Zr2NiPdSn2 (space group P-4m2)
functional: GGA-PBE
volume: 20.6 Å³ per atom

zincblende Si0.5Sn0.5, (1 1 0) slab, H-passivated thin film, t = 10.6 Å
functional: LAK
ionization potential: 4.75 eV

Ta2W2CN3 (space group P3m1)
functional: GGA-PBEsol
density of states within about 0.4 eV of the Fermi level: 0.232 states/eV per atom

Cs3P2Cl9 (space group P-3m1)
functional: DFT-LDA
calculated widest gap near the Fermi level: 2.066 eV
calculated gap between filled and empty levels: 2.066 eV

ordered Ta0.5Nb0.5P (space group P-6m2)
functional: PET-OMat-S (machine-learned potential)
volume: 19.5 Å³ per atom

ordered NaCl0.5Br0.5 (space group R-3m), (11-20) slab, 4.0 Å thin film
functional: r²SCAN
electron affinity: 1.67 eV

NiCoSi4 (space group R-3m)
functional: GGA-PBE
density of states within about 0.2 eV of the Fermi level: 0.190 states/eV per atom

ordered GeS0.5Te0.5 (space group Cm), V_Te[0] (site 2 of 2), cell size N_atoms = 32
functional: GGA-PBEsol
mean outward shift of the defect site's first shell of neighbours: -0.711 Å
largest shift of a host atom: 3.298 Å

SnSi5Ge5C (space group Pm), neutral C-on-Ge antisite (site 1 of 5), 24-atom cell, from the pure elements
functional: GGA-PBE
remark: doubtful: it includes the strain energy of another functional's geometry
formation energy: 1.74 eV

ordered Mg0.25Cd0.25Zn0.5O (space group P3m1), (11-20) slab, 6.6 Å thin film
functional: PBE+D3
calculated band gap: 1.61 eV

LaAu (space group Pm-3m), (1 1 0) slab, 21.0 Å thin film
functional: GGA-PBEsol
density of states within about 0.2 eV of the Fermi level: 0.919 states/eV per atom

WTiC2 (space group P-6m2)
functional: rSCAN
calculated band gap: 0.00 eV

FeRu3 (space group P63/mmc), (0001) surface, 10.4 Å film
functional: r²SCAN
remark: doubtful: it includes the strain energy of another functional's geometry
surface energy: 2.82 J/m²

HfPdAl (space group F-43m), Ag_Pd, doped with 25% silver
functional: PW91
remark: doubtful
density of states within about 0.4 eV of the Fermi level: 0.935 states/eV per atom

ordered PbS0.5Se0.5 (space group R-3m)
functional: GGA-PBE
calculated widest gap near the Fermi level: 0.449 eV
calculated gap between filled and empty levels: 0.449 eV
experiment: PbS0.5Se0.5 (alloy, Fm-3m): band gap = 0.33 eV (300 K)

LiAg2Ge, (110) slab, approx. thickness 9 Å, Pd instead of the outermost Ag
functional: DFT-LDA
work function: 4.51 eV